Simulation summary

## Au4InSb [R3]
PBEsol results
ΔE$_f$: -0.05 eV/atom

## NiAs-type MoN [P6$_3$/mmc, #194], +1.5% biaxial strain in the (0001) plane
PBE results
(0001) out-of-plane strain: -0.833 %

## TaNbW$_2$O$_8$ [Pm, #6], +3% uniaxial strain along [001], other dimensions held
revPBE results
average DOS within approximately ±0.4 eV of the Fermi level: 0.391 states/eV per atom

## cubic perovskite SrNbO$_3$, -2.4% biaxial strain in the (001) plane
PBE results
remark: doubtful: the k-mesh, or the interpolation on it, may be too coarse
DOS at the Fermi level: 0.240 states/eV per atom

## GaAl$_2$P$_2$As [Cm, #8], +1% biaxial strain in the (001) plane
PBE results
strain energy E$_s$: 2.265 meV per atom
avg. in-plane stress (+ = tension): 1.688 GPa

## Na$_2$TaNbO$_6$ [P4/m, #83], +1% biaxial strain in the (001) plane
PBE results
length of lattice vector a: 5.598 Å
unit-cell edge length c: 3.974 Å
ρ$_{calc}$: 5.545 g/cm^3
average nearest-neighbor distance: 2.114 Å
min. Na–1NN distance: 2.590 Å
maximum distance from Na to its first-shell neighbors: 3.038 Å

## HfCrN$_2$ [P$\bar{6}$m2, #187]
PBEsol results
V/N: 9.8 Å³/atom

## PbTiO$_3$ [R3m, #160], on the lattice of BaTiO3
PBEsol results
static dielectric constant ε$_0$: 193.5
experiment: unstrained PbTiO3 (phase not stated): static permittivity 200 (approximate, ceramic with PbTiO3 main phase)

## Sc$_2$Ge$_2$S$_5$ [P$\bar{3}$m1, #164]
HSE06 results
computed E$_g$ (direct): 1.375 eV

## wurtzite CdTe [P6$_3$mc, #186], +1.6% biaxial strain in the (0001) plane, other dimensions held
SevenNet-l3i5+D3(BJ) (machine-learned potential) results
frequency of the lowest Γ-point optical mode (negative values denote imaginary frequencies): 25.50 cm^-1

## Dy$_2$V$_2$Mn$_3$Al$_{12}$ [R$\bar{3}$m, #166]
PBE results
ΔE$_f$: -0.35 eV/atom

## Ga$_3$AlN$_2$As$_2$ [P3m1, #156], at 5 GPa
PBE results
volume change: -5.094 %

## VPtS$_2$Se$_2$ [C2/m, #12], +1% uniaxial strain along [001]
PBE+D3(BJ) results
magnetic moment per atom: 0.20 μB/atom

## TiCu [P4/mmm, #123]
LDA results
remark: doubtful: it includes the strain energy of another functional's geometry
ΔE$_f$: -0.01 eV/atom
experiment: TiCu (P4/nmm): formation enthalpy -22.2 kJ/mol (powder, calorimetry)

## SnS$_2$, 2D slab
HSEsol results
computed band gap E$_g$: 2.38 eV

## NbSbBr [P3m1, #156]
rev-vdW-DF2 results
average DOS within approximately ±0.2 eV of the Fermi level: 0.790 states/eV per atom
⟨v$_F$⟩: 3.289 10⁵ m/s